Simulation summary

At the PET-OMat-S (machine-learned potential) level, Ga3Al2AsSb4 in Imm2 shows a shear modulus (Hill average) of 29.80 GPa, a Young's modulus (Hill average) of 74.14 GPa, a Poisson's ratio (Hill average) of 0.244, a Vickers hardness (empirical estimate) of 4.499 GPa, a longitudinal speed of sound in a polycrystal of 4.298 km/s and a transverse speed of sound in a polycrystal of 2.501 km/s.
According to MS0, tetragonal InAlP$_2$ (indium aluminum phosphide) in P-4m2, tetragonal has a volume of 23.1 Å³ per atom.
According to DFT (PBEsol), FeSc3N in Pm-3m has an elastic constant C44 of 68.26 GPa, a largest spin moment on one atom of 2.154 μB, a Poisson's ratio (Hill average) of 0.255, a longitudinal speed of sound in a polycrystal of 6.833 km/s, a transverse speed of sound in a polycrystal of 3.917 km/s and an elastic Debye temperature of 513.2 K.
At the PET-OMAD-S (machine-learned potential) level, hexagonal ScInS$_2$ (scandium indium sulfide) in P6$_3$/mmc, hexagonal (-3% equibiaxial strain in (0001)) shows a volume of 20.5 Å³ per atom.
According to DFT (PBEsol), tetragonal Ca-Mg-Au-Ga compound CaMgAu$_2$Ga in I-4m2, tetragonal has a formation energy of -0.60 eV per atom.
According to DFT (PBEsol), monoclinic Li$_3$PTeSe$_3$ in Cm, monoclinic has a formation energy of -0.67 eV per atom.
At the WC level, orthorhombic Ta-Nb-Mo compound TaNbMo in Imma, orthorhombic shows a calculated band gap of 0.00 eV.
At the DFT (r2SCAN) level, tetragonal La$_4$Ru$_4$Si$_3$Ge in I4mm, tetragonal (at a pressure of 1.5 GPa) shows a change in volume of -2.250 %.
At the hybrid DFT (HSE06) level, hexagonal Cu-Sn compound CuSn in P6/mmm, hexagonal shows a volume of 19.5 Å³ per atom. As measured, CuSn (P63/mmc) has a volume of 19.33 Å³/atom (diffraction).
At the DFT (PBEsol) level, trigonal Zn$_3$S$_2$Te in P3m1, trigonal shows a lowest optical phonon at the zone centre (negative if imaginary) of 43.57 cm⁻¹.
At the vdW-DF-C09 level, monoclinic SrSc$_2$O$_4$ (strontium scandium oxide) in C2/m, monoclinic shows a formation energy of -3.50 eV per atom.
At the DFT (r2SCAN) level, rhombohedral Mg$_2$CdZnSe$_4$ (magnesium cadmium zinc selenide) in R3m, rhombohedral shows a formation energy of -1.01 eV per atom.
At the DFT (PBEsol) level, calcio-olivine (Ca$_2$SiO$_4$) shows a formation energy of -3.15 eV per atom. Experimentally, it has a formation enthalpy of -2253 kJ/mol (γ, 298 K).
According to hybrid DFT (HSE06), MgTiO3 in Pnma (on the lattice of MgSiO3) has a mean distance to the nearest neighbour of 1.863 Å and a mean distance from the Ti site to its 6 nearest neighbours of 1.855 Å.
According to PET-OMat-S (machine-learned potential), tetragonal Hf-Zr-Pd-Zn compound HfZrPdZn in P4mm, tetragonal (remark: without LO-TO splitting) has a highest zone-center phonon frequency of 170 cm⁻¹.
At the DFT (PBEsol) level, Sn2CuIn in P4/mmm shows a volume of 22.2 Å³ per atom.
At the DFT (r2SCAN) level, Rh7Ga in Fm-3m shows a volume of 13.7 Å³ per atom.
At the RS-DDH+SOC level, orthorhombic CdZn$_5$O$_6$ (cadmium zinc oxide) in C222, orthorhombic shows a calculated band gap of 2.31 eV.
According to DFT (r2SCAN), rhombohedral Mg-Sn-Cu-Ag compound MgSnCu$_3$Ag in R3m, rhombohedral has a density of 7.861 g/cm³, a mean distance to the nearest neighbour of 2.655 Å, a lattice constant a of 5.011 Å, a lattice constant c of 12.87 Å and a mean distance from the Sn site to its 16 nearest neighbours of 3.021 Å.
At the rVV10 level, monoclinic TlSiTe$_3$ in C2/m, monoclinic (remark: without LO-TO splitting) shows a highest zone-center phonon frequency of 425 cm⁻¹.
According to HSE03, AgLa in Pm-3m (on the lattice of MgLa) has a calculated band gap of 0.00 eV. In the lab, unstrained AgLa (Pm-3m) shows a band gap of 0 eV (a metal, no gap).
At the DFT (PBEsol) level, orthorhombic Sr$_2$BeAs$_2$ (strontium beryllium arsenide) in Cmc2$_1$, orthorhombic shows a volume of 25.7 Å³ per atom.
At the rVV10 level, trigonal Nb$_3$MoS$_5$Se$_3$ in P3m1, trigonal shows a density of states within about 0.4 eV of the Fermi level of 0.575 states/eV per atom, a shear modulus (Hill average) of 22.48 GPa, a Young's modulus (Hill average) of 58.68 GPa, an elastic constant C11 of 156.9 GPa, an elastic constant C12 of 53.26 GPa and an elastic constant C13 of 11.20 GPa.
At the DFT (PBEsol) level, tetragonal LuSF in P4/nmm, tetragonal shows a lowest optical phonon at the zone centre (negative if imaginary) of 81.71 cm⁻¹.